DFT results

Within r2SCAN+rVV10, Ni2Sc2Te5 in No. 12 is found to have a volume of 26.0 A^3/atom.
MnS in No. 87 was studied in HSE, where its volume equals 26.1 A^3/atom. Experimentally, MnS (F-43m) has a volume of 21.95 Å³/atom (diffraction).
Within r²SCAN, Ta7B2 in No. 10 is found to have a volume of 15.3 A^3/atom.
Within r²SCAN, Co4Ge5 in No. 116 (spin polarisation off) is found to have a volume of 13.7 A^3/atom.
Within r²SCAN, Ca4SiO2 in No. 38 is found to have a volume of 19.2 A^3/atom.
Within r²SCAN, Ra4ThMo2O12 in No. 166 is found to have a volume of 15.9 A^3/atom.
Within GGA-PBEsol, Nb2Mn2Al in No. 12 is found to have a volume of 14.0 A^3/atom.
Within r²SCAN, Ba6Hf3TaMoTcO18 in Pm is found to have a volume of 14.1 A^3/atom.
Within r²SCAN, Mn3CoNi2 in No. 12 is found to have a volume of 12.1 A^3/atom.
LaYTe4 in P4mm (no spin) was studied in r2SCAN+rVV10, where its volume equals 30.4 A^3/atom.
Within r²SCAN, Ca2Mn2N3H in Cmcm is found to have a volume of 12.1 A^3/atom.
LiMnOs3 in No. 12 was studied in r²SCAN, where its volume equals 14.6 A^3/atom.
Within r2SCAN+rVV10, Au2SbI in No. 129 (spin polarisation off) is found to have a volume of 30.9 A^3/atom.
MgSc2ZrO6 in No. 73 was studied in r²SCAN, where its volume equals 11.8 A^3/atom.
Within r²SCAN, GaSi in No. 2 is found to have a volume of 19.8 A^3/atom.
Within r2SCAN+rVV10, RuWO4N in No. 113 is found to have a volume of 11.1 A^3/atom.
CaCr2O4 in No. 12 was studied in r2SCAN+U, where its volume equals 11.7 A^3/atom. In experiments on CaCr2O4 (Pmmn), the volume is 11.79 Å³/atom (diffraction).
ZrMnAu2 in No. 225 was studied in r²SCAN, where its volume equals 18.4 A^3/atom.
BiCo2GaO5 in P21/c was studied in r2SCAN+U+rVV10, where its volume equals 13.1 A^3/atom.
Sc2AlN3 in No. 164 was studied in r²SCAN, where its volume equals 10.3 A^3/atom.
Within r²SCAN, Mn3Pd2Zn in C2/m is found to have a volume of 14.9 A^3/atom.
Fe24AsSe3S20 in No. 35 was studied in r²SCAN, where its volume equals 19.9 A^3/atom.
Within r²SCAN, Ge2MoO7 in P1 is found to have a volume of 11.7 A^3/atom.
Within r2SCAN+rVV10, Ti(CO3)2 in No. 14 is found to have a volume of 10.6 A^3/atom.